Benchmark for αII-VPO5

### Lattice constant a
| source | value | notes |
|---|---|---|
| DFT-PBEsol | 6.044 Å | calculated |
| expt. | 6.014 Å | α |
| expt. | 6.02 Å | single crystal, single-crystal diffraction |
| expt. | 6.2 Å | α |

### Lattice constant c
| source | value | notes |
|---|---|---|
| DFT-PBEsol | 4.388 Å | calculated |
| expt. | 4.434 Å | - |
| expt. | 4.42 Å | single crystal, single-crystal diffraction |
| expt. | 4.11 Å | α |